Simulation summary

Within PBEsol, BeZnSeTe [P3m1] (-1.5% biaxial strain in the (0001) plane) is found to have a volume of 21.8 Å³ per atom. Within PBEsol+SOC, HfTa₂Nb₂N₅ [I4/mmm, #139] (remark: doubtful: it includes the strain energy of another functional's geometry) is found to have a formation energy of -1.27 eV per atom. IrMoO₅ [Amm2, #38] was studied in PBE (remark: doubtful: it includes the strain energy of another functional's geometry), where its formation energy equals -1.28 eV per atom. wurtzite AlN [P6₃mc, #186] was studied in LDA, where its shear modulus (Hill average) equals 124.9 GPa, its Young's modulus (Hill average) equals 312.1 GPa, its elastic constant C11 equals 391.8 GPa, its elastic constant C12 equals 139.9 GPa and its elastic constant C13 equals 107.5 GPa. In the lab, AlN (P63mc) shows a shear modulus of 131 GPa, a Young's modulus of 310 GPa (ceramic, 99.8% purity), a C11 of 410.5 GPa (single crystal, 300 K), a C12 of 140 GPa (hexagonal, single crystal, extracted by fitting measured SAW data, surface acoustic wave velocities) and a C13 of 98.9 GPa (single crystal, 300 K).